First-principles data

Experiment gives GaTe (C2/m) a volume of 29.94 Å³/atom (diffraction).
Q: What does r2SCAN+rVV10 give for h-gallium telluride?
A: The volume is 30 Å^3/atom.

Task: estimate the r2SCAN+rVV10 result for WSiO5 [P321].
Answer: volume 14 Å^3/atom

Task: estimate the r2SCAN+rVV10 result for Li3AlTe3 [C222_1].
Answer: volume 27 Å^3/atom

Q: What does r2SCAN meta-GGA give for Ti4Ni4Si7 [I4/mmm]?
A: The volume is 13 Å^3/atom.